- ZnSc2S4 (Fd-3m, #227), start: r²SCAN: G0W0@r2SCAN lowest direct QP gap from one-shot GW starting from r2SCAN 2.08 eV, lowest direct bandgap relative to the fundamental bandgap (one-shot GW from r2SCAN) 0.00 eV; vs lab value: band gap 2.07 eV (powder, diffuse reflectance)